Sn2SSe3 (P3m1), Nb substituting for Sn (next to 6 Se), 1 in 8 | PBE+D2 (remark: doubtful: it includes the strain energy of another functional's geometry) | substitutional energy -0.62 eV
hexagonal iron palladium(10-10) surface (P63/mmc), 9.3 Å slab | DFT-LDA | WF 5.15 eV
tetragonal ordered CdTe0.5S0.5 (P-4m2) | GGA-PBEsol | GH 14.89 GPa | Young's modulus (Voigt–Reuss–Hill average) 40.65 GPa | formation energy referenced to the F-43m phases of CdTe and CdS 37.28 meV atom⁻¹ | Poisson's ratio (Hill) 0.364 | longitudinal acoustic velocity (polycrystalline average) 3.578 km/s | transverse sound velocity vt of the polycrystalline aggregate 1.652 km/s
β-dimagnesium silicide | GGA-PBE | longitudinal acoustic velocity (polycrystalline average) 7.652 km/s | transverse sound velocity vt of the polycrystalline aggregate 4.815 km/s | ΘD (elastic) 568.1 K [lab value: Debye temperature 570 K (from elastic constants, resonant ultrasound)]